Calculations on Mg2Si3O8 (C2/m, no. 12) with GGA-PBEsol yield a volume of 9.1 Å³/atom. Calculations on MgIrRhAl (F-43m, no. 216) with PET-OMat-S (machine-learned potential) yield a volume of 14.2 Å³/atom. Calculations on Y3Rh2PdIn3 (P-62m, no. 189) with r²SCAN yield a volume of 21.4 Å³/atom. With r²SCAN, we obtain for Zr5Ru4Cu (P4/mmm, no. 123) a volume of 17.3 Å³/atom. With GGA-PBEsol, we obtain for Co3Ni2 (R-3m, no. 166) a volume of 10.4 Å³/atom. With r²SCAN, we obtain for ZrRu3C (R-3m) a volume of 13.5 Å³/atom. Calculations on Ca3Pd2As4 (C2/m, no. 12) with MACE-MPA-0 (machine-learned potential) yield a volume of 22.1 Å³/atom. With GGA-PBEsol, we obtain for MgZn2Te3 (C2221) a volume of 29.7 Å³/atom. Calculations on Ga5BN6 (P-62m, no. 189) with rev-vdW-DF2 yield a volume of 12.9 Å³/atom. Calculations on SrMgAu (Pnma, no. 62) with PET-OMat-S (machine-learned potential) yield a volume of 26.8 Å³/atom. With HSE, we obtain for SrMg2As2 (P-3m1, no. 164) a volume of 25.0 Å³/atom. Calculations on Zr6GaSb2 (P-62m, no. 189) with BEEF-vdW yield a volume of 22.2 Å³/atom. With r²SCAN, we obtain for CaPb2SnTe2S2 (P2/m) a volume of 29.9 Å³/atom. With PET-OMAD-S (machine-learned potential), we obtain for Mo2OsTe4 (P-1, no. 2) a volume of 24.6 Å³/atom. Calculations on NbCo (Pnma, no. 62) with r²SCAN yield a volume of 14.2 Å³/atom. Calculations on Ca2SiS4 (Fddd, no. 70) with r2SCAN+D3(BJ)-ATM yield a volume of 23.8 Å³/atom. Calculations on MoNi2 (P6/mmm, no. 191) with EAM (force field) yield a volume of 13.1 Å³/atom. Calculations on CaY3In8 (R3m, no. 160) with r²SCAN yield a volume of 25.5 Å³/atom. Experimentally, ThCl4 (I41/amd) has a volume of 26.88 Å³/atom (diffraction). Calculations on alpha-ThCl4 with GGA-PBEsol yield a volume of 26.5 Å³/atom. With HSE, we obtain for MoIr6Ga (P4/mmm, no. 123) a volume of 14.1 Å³/atom. With PET-OMAD-S (machine-learned potential), we obtain for stannite Zn2CuGaSe4 a volume of 21.9 Å³/atom. Calculations on Y2Ag2Mg3 (C2/m, no. 12) with PET-MAD-S 1.6 (machine-learned potential) yield a volume of 23.5 Å³/atom. With GGA-PBEsol, we obtain for Pt5Al (P4/mmm, no. 123) a volume of 14.7 Å³/atom. Calculations on NaRhS2 (P-3m1, no. 164) with HSE yield a volume of 17.7 Å³/atom.